First-principles data

tetragonal Au2Ag2Al intermetallic [I4/mmm], on the lattice of Pd2Ag2Al
functional: DFT-r2SCAN
ρ(300 K): 4 micro-ohm cm

tetragonal Ni2CuIn intermetallic [I4/mmm]
functional: DFT-PBEsol
ρ(300 K): 4 micro-ohm cm

rhombohedral BaZn2Al intermetallic [R-3m]
functional: DFT-r2SCAN
ρ(300 K): 40 micro-ohm cm

Ti2MoAl [Fm-3m]
functional: DFT-r2SCAN
ρ(300 K): 35 micro-ohm cm

monoclinic IrPtAl4 intermetallic [C2/m]
functional: DFT-PBEsol
ρ(300 K): 43 micro-ohm cm

NbIr3 [P63/mmc]
functional: DFT-r2SCAN
ρ(300 K): 9 micro-ohm cm

rhombohedral Ti2TaMo2 intermetallic [R-3m]
functional: DFT-r2SCAN
ρ(300 K): 47 micro-ohm cm

hexagonal Ti3C2Ge [P63/mmc]
functional: DFT-r2SCAN
ρ(300 K): 17 micro-ohm cm
experiment: resistivity = 26 μΩ cm (295 K)

rhombohedral lutetium tantalum carbide LuTaC2 [R-3m]
functional: DFT-r2SCAN
ρ(300 K): 24 micro-ohm cm

hexagonal TiCuAl intermetallic [P63/mmc]
functional: DFT-r2SCAN
remark: doubtful
ρ(300 K): 63 micro-ohm cm

ZnCd2 [Fm-3m]
functional: DFT-PBEsol
ρ(300 K): 5 micro-ohm cm

Ti6PtGa [Pm-3]
functional: DFT-r2SCAN
ρ(300 K): 75 micro-ohm cm